Calculated properties

Within SevenNet-0 (machine-learned potential), Bi4Ta2O11 (P-1) is found to have a volume of 14.9 Å³/atom.
Within GGA-PBEsol, TiNb3Co7Cu (R3m) (-1.5% uniaxial strain parallel to [11-20]) is found to have a uniaxial stress, positive in tension of -5.395 GPa.
Within r²SCAN, HfTiMoCo (P4mm) is found to have a theoretical band gap of 0.00 eV.
Within Stillinger-Weber (force field), HgZn3STe3 (R3m) (-0.75% biaxial strain in the (0001) plane) is found to have a volume of 26.9 Å³/atom.
Within HSE, Be4FeSi (F-43m) is found to have a theoretical band gap of 1.23 eV.
Within SCAN, L12 TiIr3 (Pm-3m) (at 2 GPa) is found to have a volume of 13.7 Å³/atom. Experiment gives TiIr3 (Pm-3m) at ambient pressure a volume of 14.36 Å³/atom (diffraction).
CaSiH6 (R-3) was studied in GGA-PBEsol, where its hole mass (harmonic mean over directions) equals 0.597 m_e.
MoIr7 (P-6m2) was studied in HSE12s, where its theoretical band gap equals 0.00 eV.
Within DFT-LDA, IrCo2Pt2 (P4/n) is found to have a density of states within about 0.4 eV of the Fermi level of 1.394 states/eV per atom, a spin polarisation near the Fermi level of -11.98 % and a largest spin moment on one atom of 1.584 μB.
Cs3Au2I (C2/c) was studied in r²SCAN, where its mean electron mass equals 0.84 m_e.
Ni2AgCu5 (Pmm2) was studied in HSE, where its theoretical band gap equals 0.00 eV.
Within GGA-PBEsol, LuNi5 (P6/mmm) (+1% uniaxial strain parallel to [0001]) is found to have a net moment of 0.24 μB/atom.
CoPd5Si3 (I-4m2) was studied in HSE12s, where its theoretical band gap equals 0.00 eV.
chalcopyrite AGSe (I-42d) was studied in GLLB-SC, where its theoretical band gap equals 1.11 eV. In the lab, it shows a band gap of 1.76 eV (single crystal, 295 K, optical absorption edge).
Within GGA-PBEsol, BeCdHgS3 (Cm) is found to have a theoretical band gap of 1.06 eV.
Within MACE-MPA-0 (machine-learned potential), Sr2CaRuO6 (I4/m) (-2.4% biaxial strain in the (001) plane, other dimensions held) is found to have an energy relative to the unstrained cell of 13.32 meV/atom and a mean in-plane stress, positive in tension of -6.618 GPa.